First-principles data

Hf2CrMn3 [R-3m], +0.75% uniaxial strain along [1-100] by MACE-MPA-0 (machine-learned potential) → volume 14.6 Å³/atom
half-Heusler TaIrGe by DFT-PBEsol → volume 17.6 Å³/atom
RbAsS2 [Cc, #9], +1% equibiaxial strain in (010) by DFT (LDA) → volume 29.4 Å³/atom
C11b Cr2Al [I4/mmm], +1% uniaxial strain along [100] by DFT-PBEsol → volume 12.3 Å³/atom
C15 NbCr2 [Fd-3m, #227] by DFT-r2SCAN → volume 13.8 Å³/atom; vs measured: volume = 14.13 Å³/atom (diffraction)
SrRuTeO6 [P312, #149], uniaxially strained by -2.4% along [0001] by DFT-PBEsol → volume 13.9 Å³/atom
In2GaAs2Sb [P-3m1] by DFT-PBEsol → volume 22.8 Å³/atom
AlB2N2P [I-4m2, #119], under 5 GPa by DFT-r2SCAN → volume 9.2 Å³/atom